First-principles data

CNbW [R3m, no. 160]
functional: PBEsol
calculated band gap: 0.00 eV

O₆Pb₂ScTa [Pmm2, no. 25]
functional: HSE03
calculated band gap: 3.49 eV

O₄SbY [I4₁/amd, no. 141]
functional: LDA
calculated band gap: 2.44 eV

AlIr₃ [Pm3̄m, no. 221]
functional: r2SCAN
calculated band gap: 0.00 eV

Ga₃N₄Sc [Pm3̄m, no. 221]
functional: WC
calculated band gap: 0.00 eV

Cu₃Rh [R3̄m, no. 166]
functional: PW91
calculated band gap: 0.00 eV

GeO₄Si [Cmmm, no. 65], cell parameters taken from SnSiO₄
functional: GW (G₀W₀@PBEsol)
calculated band gap: 2.95 eV

C₂WZr [P6̄m2, no. 187], +2% equibiaxial strain in (0001), other strain components zero
functional: revPBE
calculated band gap: 0.00 eV

SrAlGa [P-6m2]
functional: AM05
calculated band gap: 0.00 eV

niobium pentoxide (Nb₂O₅) [Pmm2, no. 25], +3% biaxial strain parallel to (001)
functional: HSE06@PBE
calculated band gap: 3.09 eV
experimental value: unstrained Nb2O5 (orthorhombic, Pbam): band gap 3.5 eV

CaCdO₈S₂ [Amm2, no. 38], under uniaxial strain of +2.4% in the [100] direction, other dimensions fixed
functional: HSE06@PBE
calculated band gap: 5.27 eV

Cu₂Mg [Fd3̄m, no. 227], external pressure of 10 GPa
functional: PBE
calculated band gap: 0.00 eV
experimental value: Cu2Mg (Fd-3m) at ambient pressure: band gap 0 eV (a metal, no gap)

germanium nitride (Ge₃N₄) [P31c, no. 159], -0.8% biaxial strain parallel to (0001)
functional: revPBE
calculated band gap: 2.48 eV

In₃PSb₂ [I4̄m2, no. 119]
functional: LDA
calculated band gap: 0.00 eV

strontium hydride bromide (SrHBr) [P4/nmm, no. 129]
functional: HSE06@PBE
calculated band gap: 4.83 eV

In2O3 [P-3m1]
functional: GW (G₀W₀@PBE)
calculated band gap: 0.93 eV
experimental value: In2O3 (cubic bixbyite, Ia-3): band gap 2.9 eV